First-principles data

formula  symmetry  method  result  measured
Cu(NH3)5F2·NH3  P21  r²SCAN+rVV10 shifted to the HSE06 gap  index of refraction for b-polarized light (589 nm) 1.53; refractive index n at 27° from [100] (λ = 589 nm) 1.53; refractive index at 589 nm at 48° to the c axis 1.54  -
SrCeO3  Pnma, orthorhombic  r2SCAN  ΔEf -3.43 eV/atom  formation enthalpy -1687 kJ/mol, or -3.497 eV/atom (298.15 K, solution calorimetry in HCl + KI)
Mn3Fe13  Amm2, orthorhombic  r2SCAN  Mn 3d partial density of states at the Fermi level per eV per Mn atom 0.60; Fe 3d partial density of states at the Fermi level per eV per Fe atom 0.62  -
YMn2Ga2C  P4/mmm, tetragonal  r2SCAN  per-atom electron population of the occupied Ga(4p) states 2.4; band center ε_4p − EF of occupied Ga states -3.04 eV; per-atom electron population of the occupied C(2p) states 3.4; band center ε_2p − EF of occupied C states -3.98 eV  -
LiEuBO3  C2/m, monoclinic  r2SCAN  Eu 5d partial density of states at the Fermi level per eV per Eu atom 0.004; Eu 4f partial density of states at the Fermi level per eV per Eu atom 0.16; B 2p partial density of states at the Fermi level per eV per B atom 0.00; O 2p partial density of states at the Fermi level per eV per O atom 0.002  -
Sc3Cu2Al7  R-3m  r2SCAN  Sc 3d partial density of states at the Fermi level per eV per Sc atom 0.97; Cu 3d partial density of states at the Fermi level per eV per Cu atom 0.066; Al 3p partial density of states at the Fermi level per eV per Al atom 0.20  -
CdMnH2Cl8  C2/m, monoclinic  r²SCAN+U+rVV10  average atomic basin volume of cadmium from Bader analysis 15.9 Å3; average atomic basin volume of manganese from Bader analysis 8.4 Å3; average atomic basin volume of hydrogen from Bader analysis 3.0 Å3; average atomic basin volume of chlorine from Bader analysis 28.9 Å3  -
AgCuAl2S4  I-42m  r²SCAN shifted to the HSE06 gap  refractive index at 589 nm (E ⊥ c) 2.40; refractive index at 589 nm for light polarized along c 2.48  -
Pb2YUS6  R3  r²SCAN+rVV10  magnitude of the U spin magnetic moment with spin-orbit coupling 1.07 Bohr magnetons  -
LaAu2Al2  P4/nmm, tetragonal  r2SCAN  bulk modulus B 103 GPa  -
Sr2SnS3F2  Pnma, orthorhombic  HSE06  calculated minimum direct band gap 3.21 eV; calculated SOC-corrected band gap 3.18 eV; calculated Eg^dir (with SOC) 3.18 eV  Sr2SnS3F2 (orthorhombic): band gap 3.06 eV
NaBiS2  R-3m, rhombohedral  HSE06  calculated band-gap energy 2.12 eV  NaBiS2 (alloy, Fm-3m): band gap 1.4 eV (nanostructure, optical absorption)
RbNiVS3  P21/m, monoclinic  r2SCAN  Ni quadrupolar coupling magnitude 5.53 MHz; highest Ni NQR frequency 2.90 MHz; Vzz(V) -2.51 ×10²¹ V/m²; EFG asymmetry parameter η at the V site 0.14; V quadrupolar coupling magnitude 3.16 MHz; highest V NQR frequency 0.676 MHz  -
PdGe13Si17P  P1, triclinic  r2SCAN  per-atom electron population of the occupied Pd(4d) states 9.2; band center ε_4d − EF of occupied Pd states -3.93 eV; per-atom electron population of the occupied Ge(4s) states 1.3; band center ε_4s − EF of occupied Ge states -9.50 eV; per-atom electron population of the occupied Ge(4p) states 2.7; band center ε_4p − EF of occupied Ge states -3.93 eV  -
Sr2CaSbN  P4/mmm, tetragonal  r²SCAN+rVV10 shifted to the HSE06 gap  calculated blueshift of the absorption onset from the bandgap 0.11 eV; direct optical absorption onset E_onset at 10 μm⁻¹ 2.27 eV; direct contribution to the absorption coefficient at 589 nm 6.1 per μm; ideal PCE at 0.5 μm absorber thickness (direct transitions only) 23.6 %  -
Sc5Rh6Zn  Immm, orthorhombic  r2SCAN  average atomic basin volume of scandium from Bader analysis 9.8 Å3; average atomic basin volume of rhodium from Bader analysis 21.5 Å3; average atomic basin volume of zinc from Bader analysis 13.0 Å3  -